DFT results

Within r2SCAN meta-GGA, AgBF4 (Pnma) is found to have a volume of 12 Å³/atom. Experiment gives it a volume of 12.09 Å³/atom (diffraction).
trippkeite copper(II) metaarsenite was studied in r2SCAN meta-GGA, where its volume equals 15 Å³/atom. In the lab, it shows a volume of 14.65 Å³/atom (diffraction).
Within r2SCAN meta-GGA, La3CdAlS7 (P6_3) is found to have a volume of 24 Å³/atom.
AgZnCr4Se8 (F-43m) was studied in r2SCAN meta-GGA, where its volume equals 21 Å³/atom.
germanium monosulfide (P4/nmm) was studied in r²SCAN+rVV10, where its volume equals 21 Å³/atom. When GeS (Pnma) is measured, the volume is 20.48 Å³/atom (diffraction).
Within r2SCAN meta-GGA, CrV3Se6 (P-1) is found to have a volume of 20 Å³/atom.
KYGeS4 (P2_1) was studied in r²SCAN+rVV10, where its volume equals 25 Å³/atom.
Within r2SCAN meta-GGA, BaBiO2I (Cmcm) is found to have a volume of 26 Å³/atom. Measurements on it find a volume of 24.69 Å³/atom (diffraction).
Within r2SCAN meta-GGA, Ba2ZnGe2OS6 (P-421m) is found to have a volume of 25 Å³/atom. As measured, it has a volume of 24.96 Å³/atom (diffraction).
MgZnF4 (Pnc2) was studied in r2SCAN meta-GGA, where its volume equals 11 Å³/atom.
Within r2SCAN meta-GGA, Zn2Ta2O7 (C2/m) is found to have a volume of 13 Å³/atom.
Within r²SCAN+rVV10, Bi8Se9 (R-3m) is found to have a volume of 30 Å³/atom.